Simulation summary

[r2SCAN+rVV10] BaSrFe₂O₅ [C2]: largest atomic moment = 3.43 μB, magnetisation = 0.00 T, lead of parallel spins over the best other order = -349 meV per magnetic atom
[r²SCAN] GdNi₄P₂ [P4₂/mnm]: energy of formation = -0.8 eV/atom
[PBE] CsSrVO₄ [Cmcm]: volume = 19 Å³/atom
[r2SCAN+rVV10] Li2VF6 [P-31m] (remark: the magnetic order is undecided): largest atomic moment = 0.79 μB, magnetisation = 0.13 T, lead of parallel spins over the best other order = 0.0 meV per magnetic atom
[r²SCAN] Na₃NbO₄ [I4̄2m]: volume = 16 Å³/atom; vs lab value: Na3NbO4 (C2/m): volume = 12.25 Å³/atom (300 K, diffraction)
[r2SCAN+rVV10] MnCo4Al3 [Im-3m]: density = 6.87 g/cm³, energy above competing phases = 22 meV/atom, cohesive energy = 4.76 eV/atom, states at Fermi level = 0.41 per eV per atom
[PBE] KBe(BH₄)H₂ [P2₁]: density = 1.03 g/cm³, energy above competing phases = 55 meV/atom, cohesive energy = 2.95 eV/atom
[r²SCAN] HfSb [P2₁3]: shear modulus = 59 GPa, Young's modulus = 153 GPa
[r2SCANh] MgCdSe₂ [I4̄2d]: net moment = 0.0 μB/atom
[r²SCAN] Rh₄SbTe₇ [R3]: net moment = 0.0 μB/atom
[r2SCAN+rVV10] CsRbTl₂I₆ [Fm3̄m]: calculated band gap = 0.0 eV
[r²SCAN] leningradite (PbCu₃V₂O₈Cl₂): volume = 14 Å³/atom; vs lab value: volume = 14.53 Å³/atom (diffraction)
[r²SCAN] K4Li2Pr4Bi5 [P-3m1]: volume = 42 Å³/atom
[r²SCAN] RbNa(NO3)2 [C2]: net moment = 0.0 μB/atom
[r²SCAN] LuHfNbO₆ [P1̄]: energy of formation = -3.5 eV/atom
[r²SCAN] Ag₂HfCl₄F₂ [Fmmm]: energy of formation = -1.9 eV/atom
[r²SCAN] Sc3Rh2Sn3 [P63/mcm], no spin: energy of formation = -0.6 eV/atom
[r2SCAN+D4] valentinite (Sb₂O₃): energy of formation = -1.4 eV/atom; vs lab value: formation enthalpy = -708.7 kJ/mol (298 K, assessed thermochemical value)
[r2SCANh] Mg₃ZnO₄ [Cmmm]: energy of formation = -2.6 eV/atom
[HSE06] LuHfTaO₆ [C2/c]: calculated least direct gap = 5.78 eV, density = 9.97 g/cm³, energy above competing phases = 35 meV/atom
[r²SCAN] Fe₃InTe₃ [C2/m]: largest atomic moment = 2.95 μB, magnetisation = 0.00 T, size of the spin polarisation at Fermi level = 0.0 %, lead of parallel spins over the best other order = -50 meV per magnetic atom
[PBE0] YAlF₆ [P4₁22]: net moment = 0.0 μB/atom
[r2SCAN+U] MnNpF₇ [Imma]: volume = 19 Å³/atom
[r2SCAN+U] Li2Fe2(PO4)(P2O7) [P1]: net moment = 0.0 μB/atom
[PBE] Gd₃ScS₆ [P2₁/m]: volume = 21 Å³/atom
[r2SCAN+U] rutile FeF₂: density = 4.24 g/cm³, energy above competing phases = -193 meV/atom; vs lab value: density = 4.28 g/cm³ (rutile)
[r²SCAN] Gd₂Os₃Ir [P6₃/mmc]: energy of formation = -0.4 eV/atom
[r2SCANh] Ba2SnTeO6 [R-3]: energy of formation = -2.1 eV/atom
[r²SCAN] Ba₂MnSi₂O₇ [P4̄2₁m] (remark: the magnetic order is undecided): net moment = 0.0 μB/atom
[HSEsol] SrYAgSe₃ [Cmcm]: calculated least direct gap = 2.32 eV, density = 5.82 g/cm³, energy above competing phases = 7 meV/atom
[r2SCAN+U] Na2CoAlO4 [C2/m]: energy of formation = -2.2 eV/atom
[r²SCAN] LuHg2 [P6/mmm]: energy of formation = -0.4 eV/atom